Simulation summary

Task: estimate the r2SCAN result for YLuTa2O8 in #3 (biaxial ε∥ = +1.2%, (010) plane).
Answer: hole eff. mass (directional harmonic avg.) 1.965 m_e, strain energy 3.637 meV per atom and mean biaxial stress (tension positive) 4.221 GPa

Experimentally, In0.5Ga0.5P (phase not stated) has a band gap of 1.8 eV.
Q: What does PBE+D3(BJ) give for ordered In0.5Ga0.5P in #156?
A: The calculated band gap is 0.65 eV.

In the lab, Ir (Fm-3m) shows a volume of 14.15 Å³/atom (diffraction).
Q: What does GFN1-xTB (tight binding) give for fcc Ir in Fm-3m?
A: The atomic volume is 15.2 Å³/atom.

Q: What does PBEsol give for ordered AlP0.5As0.5 in #160?
A: The hole eff. mass (directional harmonic avg.) is 0.282 m_e and the structural energy difference relative to the Cm form is 0.87 meV per atom.